We ran r2SCAN on LiC2HO2 (P-1) (+3% uniaxial strain along [100]) and found that its volume is 9.9 Å³/atom. Measurements on unstrained LiC2HO2 (P-1) find a volume of 9.79 Å³/atom (120 K, diffraction).
When Ga3AlN2Sb2 (Pmm2) is calculated with r2SCAN, the density is 5.683 g/cm³, the mean distance to the nearest neighbour is 2.154 Å, the lattice constant a is 3.258 Å, the lattice constant b is 4.008 Å, the lattice constant c is 11.36 Å and the mean distance from the N site to its 4 nearest neighbours is 2.027 Å.
When FeSi-type RuGe (uniaxial [001] strain of -3%) is calculated with SOGGA, the volume is 13.8 Å³/atom.
When CdPbF6 (R-3) is calculated with PET-MAD-S 1.6 (machine-learned potential), the lowest optical phonon at the zone centre (negative if imaginary) is 91.48 cm⁻¹.